WO2Cl2 (space group Pmc21), -1% uniaxial strain along [100] | PBEsol | calculated min. direct gap: 1.901 eV [measured: unstrained WO2Cl2 (Cc): band gap 2.8 eV (UV-vis diffuse reflectance)]
Hg3Mg3Se5S (space group Cm), +1% (001) biaxial strain | PBEsol (remark: doubtful: the gap is so narrow that the bands may be crossed or inverted) | calculated min. direct gap: 0.132 eV
ordered Sc0.5Al0.5N (space group R-3m) | HSE06 | calculated min. direct gap: 3.906 eV
GaNaP2S7 (space group C2) | HSE06 | calculated min. direct gap: 3.103 eV